BiTaO4 (Pnna): calculated and measured properties

Volume
- calculated, LDA: 13.35 Å³/atom
- calculated, PBE0: 13.88 Å³/atom
- calculated, RPBE: 14.86 Å³/atom
- calculated, BLYP: 14.93 Å³/atom
- calculated, PBEsol: 13.77 Å³/atom
- calculated, MACE-MPA-0 (machine-learned potential): 14.48 Å³/atom
- calculated, vdW-DF-cx: 13.77 Å³/atom
- calculated, HSE06: 13.89 Å³/atom
- calculated, rVV10: 14.33 Å³/atom
- calculated, PBE: 14.35 Å³/atom
- calculated, HSE06+D3: 13.46 Å³/atom
- calculated, SCAN: 13.77 Å³/atom
- calculated, r2SCAN: 13.87 Å³/atom
- calculated, r2SCAN0: 13.63 Å³/atom
- lab: 13.72 Å³/atom (diffraction)